Calculated properties

Within DFT-r2SCAN, TcOs2Al3Ge2 [P4/mmm] is found to have an average volume per atom of 14 Å³ per atom.
orthorhombic Ho₃AsSeS [Imm2] was studied in r2SCAN+rVV10, where its average volume per atom equals 22 Å³ per atom.
tetragonal Ti₂BiKO₆ [P4mm] was studied in DFT-r2SCAN, where its average volume per atom equals 13 Å³ per atom.
Within DFT-PBEsol, orthorhombic Hg₂K [Imma] is found to have an average volume per atom of 30 Å³ per atom. Experimentally, Hg2K (Imma) has a volume of 30.55 Å³/atom (diffraction).
tetragonal GaIn₄Ru₂₀Sc₁₅ [I4/m] was studied in DFT-r2SCAN, where its average volume per atom equals 16 Å³ per atom.
Within r2SCAN+U, triclinic V₄Hf₃O₁₆ [P1̄] (non-spin-polarized) is found to have an average volume per atom of 11 Å³ per atom.
Within PBE0, Ca3ZrTi2Si3O15 [C2/c] is found to have an average volume per atom of 12 Å³ per atom.
hexagonal In₁₂Cd₁₂Na₅ [P6̄m2] was studied in DFT-r2SCAN, where its average volume per atom equals 27 Å³ per atom.
Within DFT-r2SCAN, triclinic Ti₆Bi₇YO₂₄ [P1] is found to have an average volume per atom of 13 Å³ per atom.
Tl2ReTcS4 [P1] was studied in r2SCAN+rVV10, where its average volume per atom equals 23 Å³ per atom.
tetragonal AlZn₃ [P4/mmm] was studied in DFT-r2SCAN, where its average volume per atom equals 15 Å³ per atom.
Within r2SCAN+rVV10, monoclinic YAsO₃ [C2/c] is found to have an average volume per atom of 14 Å³ per atom.
Within DFT-r2SCAN, Bi2Si2O7 [P21/c] is found to have an average volume per atom of 14 Å³ per atom.
Within DFT-HSE06, orthorhombic ZnPbO₂ [Pbca] is found to have an average volume per atom of 16 Å³ per atom.
tetragonal Ba₅O₄ [I4/m] was studied in r2SCAN+rVV10, where its average volume per atom equals 24 Å³ per atom.
cubic VO [Pm3̄m] was studied in DFT-r2SCAN, where its average volume per atom equals 10 Å³ per atom. Experiment gives VO (Fm-3m) a volume of 8.74 Å³/atom (diffraction).
hexagonal RuB₃ [P6̄m2] was studied in DFT-r2SCAN, where its average volume per atom equals 8 Å³ per atom.
zircon (ZrSiO₄) was studied in PBE0, where its average volume per atom equals 11 Å³ per atom. Measurements on it find a volume of 10.94 Å³/atom (diffraction).
cubic Sc₃LuSe₄ [Pm3̄m] was studied in r2SCANh, where its average volume per atom equals 21 Å³ per atom.
Rb2RuAs2 [Ibam] was studied in DFT-r2SCAN, where its average volume per atom equals 32 Å³ per atom.
KMgHF2 [P2/m] was studied in r2SCAN+rVV10, where its average volume per atom equals 12 Å³ per atom.
Within r2SCAN+rVV10, orthorhombic Tb₂BaS₄ [Pnma] is found to have an average volume per atom of 26 Å³ per atom.
rhombohedral MnNiTl₂O₆ [R3] was studied in r2SCAN+U, where its average volume per atom equals 12 Å³ per atom.
monoclinic Ga₂Co₂GeO₈ [C2/m] (non-spin-polarized) was studied in r2SCAN+U, where its average volume per atom equals 10 Å³ per atom.